[r2SCAN] titania(B) (No. 12) (remark: doubtful: it includes the strain energy of another functional's geometry): E_form = -3.34 eV atom⁻¹; vs expt.: TiO2 (phase not stated): formation enthalpy = -909 kJ/mol (298 K)
[HSE06] cubic Ba2BiTaO6, +1.6% (001) biaxial strain: calculated band gap = 3.78 eV; vs expt.: Ba2BiTaO6 (R-3): band gap = 3.2 eV (film, 40 nm, optical absorption)